When cubic PbZrO3 is calculated with PET-OMat-S (machine-learned potential), the shear modulus (Hill average) is 77.78 GPa, the Young's modulus (Hill average) is 199.9 GPa, the elastic constant C11 is 292.9 GPa, the elastic constant C12 is 86.41 GPa, the elastic constant C44 is 64.27 GPa and the Poisson's ratio (Hill average) is 0.285. In the lab, it shows a C11 of 180.3 GPa (cubic perovskite, single crystal, paraelectric phase, softened close to the antiferroelectric transition temperature, Brillouin light scattering) and a C44 of 71.3 GPa (cubic perovskite, single crystal, paraelectric phase, about 151 K above the antiferroelectric transition, Brillouin light scattering).

When TiMoS4 (#187) is calculated with GFN1-xTB (tight binding) (remark: doubtful: it relaxed to a cell whose proportions differ from the given one's by over 8%), the shear modulus (Hill average) is 18.26 GPa, the Young's modulus (Hill average) is 49.27 GPa, the elastic constant C11 is 138.6 GPa, the elastic constant C12 is 49.45 GPa and the elastic constant C13 is 15.44 GPa.

When Co8Au2Zn3 (#217) is calculated with PBE, the lattice constant a is 8.729 Å.

When fluorite-type MgF2 is calculated with MACE-MPA-0 (machine-learned potential), the shear modulus (Hill average) is 40.23 GPa, the Young's modulus (Hill average) is 106.3 GPa, the elastic constant C11 is 266.9 GPa, the elastic constant C12 is 15.41 GPa and the elastic constant C44 is 14.02 GPa. Measurements on MgF2 (P42/mnm) find a shear modulus of 54.7 GPa (298 K, ultrasonic pulse superposition) and a Young's modulus of 114 GPa (polycrystal, hot-pressed).

We ran rVV10 on Sn2PBr (#38) (under 1.5 GPa) and found that its theoretical band gap is 0.00 eV.

When Ba2TiSnO6 (#225) is calculated with r2SCAN, the theoretical smallest direct gap is 3.667 eV.

When ZnGeCl6 (#148) is calculated with PBE, the density is 3.206 g/cm³, the mean distance to the nearest neighbour is 2.368 Å, the lattice constant a is 6.182 Å, the lattice constant c is 16.46 Å and the mean distance from the Ge site to its 6 nearest neighbours is 2.348 Å.

We ran MACE-MPA-0 (machine-learned potential) on cubic perovskite SrHfO3 and found that its bulk modulus is 164 GPa.